According to DFT-PBEsol, Ba3LaTa3O12 (R3m) has a computed band gap of 3.20 eV.
At the DFT-PBEsol level, AuCsSe (Cmcm) (under biaxial strain of +0.75% in the (001) plane) shows a computed band gap of 1.60 eV.
Measurements on unstrained WSe2 (P63/mmc) find a band gap of 1.2 eV (indirect). At the HSE06@PBE level, 2H-WSe2 (P63/mmc) (under uniaxial strain of -1% in the [1-100] direction) shows a computed band gap of 1.27 eV.
According to GW (G₀W₀@PBEsol), BAl3N4 (P3m1) has a computed band gap of 5.69 eV.
In the lab, unstrained InN (P63mc) shows a band gap of 0.67 eV (direct). At the DFT-PBE level, rock-salt InN (Fm-3m) (under biaxial strain of -1.5% in the (001) plane) shows a computed band gap of 0.00 eV.
According to DFT-HSE06, ordered PbSnS1.5Se0.5 (Pm) ([010], [100] shear strain component = +3%) (remark: doubtful: the step to a band edge, which was taken from another method's bands, may not hold here) has a computed band gap of 0.00 eV.
According to DFT-r2SCAN, GeTiO4 (Cmmm) has a computed band gap of 1.72 eV.
At the DFT-PBE level, an atomically thin sheet of BiSbSeTe2 shows a computed band gap of 0.71 eV.
At the DFT-r2SCAN level, ordered Mg0.625Zn0.375S (R3m) shows a computed band gap of 1.51 eV.
As measured, CdSiAs2 (I-42d) has a band gap of 1.55 eV. At the DFT-PBE level, CdSiAs2 (P3m1) shows a computed band gap of 0.00 eV.
At the DFT-HSE06 level, Cs3BrI2 (P4/mmm) (under biaxial strain of +0.5% in the (001) plane) shows a computed band gap of 4.99 eV.
At the PBE0@PBE level, AlLuO3 (Imma) shows a computed band gap of 7.11 eV.
In experiments on Ta2N (hexagonal, P63/mmc), the band gap is 0 eV (metallic, no gap). According to PW91, Ta2N (I41/amd) has a computed band gap of 0.00 eV.
In the lab, BiOBr (matlockite (PbFCl type), P4/nmm) shows a band gap of 2.8 eV (approximate). At the HSE06@PBE level, BiOBr (Pnma) shows a computed band gap of 3.61 eV.
As measured, unstrained MgSiN2 (wurtzite-type superstructure, orthorhombic, Pna21) has a band gap of 5.6 eV (powder, X-ray absorption and emission spectroscopy). According to PBE0@PBE, orthorhombic MgSiN2 (Pna21) (+2.4% biaxial (010) strain at constant perpendicular cell length) has a computed band gap of 5.72 eV.
As measured, GaAlO3 (alloy, R-3c) has a band gap of 6.45 eV (film, XPS energy-loss onset). At the HSE06@PBE level, GaAlO3 (R-3) shows a computed band gap of 5.49 eV.
According to DFT-HSE06, Cd2SeTe (R-3m) has a computed band gap of 0.00 eV.
In the lab, TiO2 (P42/mnm) shows a band gap of 3.0 eV (rutile). At the DFT-r2SCAN level, rutile TiO2 shows a computed band gap of 2.14 eV.
According to r²SCAN+D4, In2GaAs3 (P3m1) (+4.5% biaxial strain in the (0001) plane, other dimensions held) (remark: doubtful: the gap is so narrow that the bands may be crossed or inverted) has a computed band gap of 0.12 eV.
In experiments on RbLaS2 (R-3m), the optical gap is 3.84 eV (at room temperature, from photoluminescence excitation spectra, on an Eu-doped single crystal). According to HSE06@PBE, RbLaS2 (R-3m) has a computed band gap of 3.55 eV.
At the PBE+D4 level, In3AlPSb3 (R3m) shows a computed band gap of 0.00 eV.
According to HSE03, GeBi3SbSe7 (P3m1) (remark: doubtful: the step to a band edge, which was taken from another method's bands, may not hold here) has a computed band gap of 0.40 eV.
Experiment gives unstrained CdSiO3 (P21/c) a band gap of 5.1 eV (powder, 10 K, synchrotron UV-VUV luminescence excitation edge). According to HSE06@PBE, CdSiO3 (R-3c) (lattice fixed to that of MgSiO3) has a computed band gap of 4.72 eV.
At the DFT-HSE06 level, ordered Rb0.5Li0.5TaO3 (R32) shows a computed band gap of 3.68 eV.
According to GW (G₀W₀@PBE), SnTiS4 (I-4) (uniaxial [001] strain of +3%, laterally clamped) has a computed band gap of 2.09 eV.
According to DFT-PBE, an atomically thin sheet of PtSnSe4 has a computed band gap of 0.85 eV.
According to DFT (LDA), AlI (C2/m) has a computed band gap of 0.00 eV.
At the DFT-r2SCAN level, TaGaBa4O8 (C2/m) shows a computed band gap of 3.50 eV.
According to DFT-PBE, CdSn4S3Te2 (R3m) (lattice fixed to that of Sn4GeS3Te2) (remark: doubtful: the gap is so narrow that the bands may be crossed or inverted) has a computed band gap of 0.14 eV.
As measured, unstrained CaF2 (Fm-3m) has a band gap of 12.0 eV. At the PBE0 level, cubic CaF2 (lattice fixed to that of CdF2) shows a computed band gap of 10.02 eV.
Measurements on unstrained TiBaO3 (P4mm) find a band gap of 3.2 eV. According to r²SCANh, rhombohedral TiBaO3 (under uniaxial strain of +1.6% in the [0001] direction) has a computed band gap of 3.64 eV.
In experiments on unstrained BP (zincblende, F-43m), the band gap is 2.1 eV (300 K). At the GW (G₀W₀@PBE) level, wurtzite BP (+2% biaxial (0001) strain at constant perpendicular cell length) shows a computed band gap of 1.83 eV.